Calculated properties

In5Ga3Se5S3 [P1], neutral Se-on-In antisite (site 5 of 5), 32-atom cell by PBE+D3(BJ) => mean outward shift of the defect site's first shell of neighbours 0.140 Å, largest shift of a host atom 1.189 Å
ceria (CeO2) [Fm-3m], (111) surface, 6.2 Å film by GGA-PBE => electron affinity 4.5 eV [lab value: CeO2 (Fm-3m): electron affinity = 4 eV (from conduction band minimum versus vacuum)]
Y₃ScIn₂N₆ [Pmmm] by GGA-PBEsol => electron effective mass 0.10 m_e
BiBr₃ [C2/m] by SevenNet-0+D3(BJ) (machine-learned potential) => volume 35 Å³/atom [lab value: volume = 36.37 Å³/atom (diffraction)]
TiNbO₄ [I4̄m2], (100) face, 3.9 Å thick film by GGA-PBE => mean distance to the nearest neighbour 1.882 Å, distance between the film's outermost nuclei 2.349 Å, shortest distance between two atoms 1.800 Å
NaBiS₂ [R3̄m], (112̄0) face, 8.0 Å thick film by r²SCAN => calculated band gap 2.1 eV [lab value: NaBiS2 (alloy, Fm-3m): band gap = 1.4 eV (nanostructure, optical absorption)]
TiMoCo [Ima2], (010) face, 11.7 Å thick film by LDA => density of states within about 0.2 eV of the Fermi level 1.196 states/eV per atom
HfTaC₂ [R3̄m] by GGA-PBE => volume 12 Å³/atom
rocksalt ScS, (110) face, 7.3 Å thick film by GGA-PBEsol => work function 3.2 eV
FeCo₂ [Cmcm] by vdW-DF-cx => calculated band gap 0.0 eV
low-temperature Li₃AsO₄, N_O center (site 3 of 3), substituted fraction x = 1/16 by GGA-PBEsol => net spin moment of the cell 1 μB, largest spin moment on one atom 0.537 μB
rhombohedral graphite (C), sheet, layer count 3 by non-SCC DFTB+LJ (tight binding) (remark: doubtful: it includes the strain energy of another functional's geometry) => cleavage energy 0.6 J/m2